DFT results

demicheleite-(Cl) (BiSCl) [Pnma]; r²SCAN+D4 (remark: doubtful: it includes the strain energy of another functional's geometry); E_form -0.83 eV/atom; vs expt.: formation enthalpy -208 kJ/mol, or -0.717 eV per atom (give or take 0.023, at 298 K, from decomposition pressures)
ordered AlP0.5As0.5 [R3m], biaxial ε_∥ = -0.5%, (0001) plane; PBE; calculated E_gap 1.35 eV